Computed values

- Ca3AsI3 in I4_132: r2SCAN+rVV10 cell volume per atom 34 Å³ per atom
- white tin (Sn): r2SCAN cell volume per atom 28 Å³ per atom [experimental value: volume 27.06 Å³/atom (298 K, diffraction)]
- LaTlF4 in P4/mmm: r2SCAN cell volume per atom 18 Å³ per atom
- In3Rh2Lu3 in P-62m: r2SCAN cell volume per atom 22 Å³ per atom
- AlTi3C2 in P6_3/mmc: r2SCAN cell volume per atom 13 Å³ per atom
- In3ZrMg2 in Cmmm: r2SCAN cell volume per atom 22 Å³ per atom
- CaAs2P in P-1: r2SCAN cell volume per atom 22 Å³ per atom
- forsterite (Mg2SiO4): r2SCAN cell volume per atom 10 Å³ per atom [experimental value: volume 10.37 Å³/atom (diffraction)]